compound	symmetry	theory	result	expt.
Mn5Si3O12	I41/a, tetragonal	r2SCAN+U	cell volume per atom 10.4 Å³/atom	Mn5Si3O12 (Ia-3d): volume = 10.40 Å³/atom (diffraction)
Sc4Ir2Zn	R-3m, rhombohedral	DFT-r2SCAN	average imaginary part of the interband relative permittivity (800–2500 nm) 24	-
BaTaSbO6	P-31c, trigonal	DFT-r2SCAN	elastic tensor component C11 215 GPa; elastic tensor component C12 110 GPa; elastic tensor component C13 50.6 GPa; elastic tensor component C33 96.9 GPa; elastic tensor component C44 32.6 GPa; elastic tensor component C15 15.8 GPa	-
K2C2O4·H2O	C2/c, monoclinic	DFT-r2SCAN	elastic tensor component C46 -6.2 GPa	-
Ru2ZnB	Cmcm, orthorhombic	DFT-r2SCAN	R(450 nm) 54 %; R(550 nm) 56 %; R(633 nm) 51 %; R(650 nm) 50 %	-
RbCa(CO3)F	P-62m, hexagonal	DFT-r2SCAN	n(F 2p) per atom summed over filled states 5.8; occupied F 2p band center relative to the valence band maximum -2.96 eV	-
Sc2Ni3Pt3	Pmmm, orthorhombic	DFT-r2SCAN	absolute local spin moment on Ni including SOC 0.47 μ_B; total spin magnetic moment with spin-orbit coupling 1.17 μB per formula unit	-
La3YNi2	C2/m, monoclinic	DFT-r2SCAN	bulk modulus B0 34 GPa	-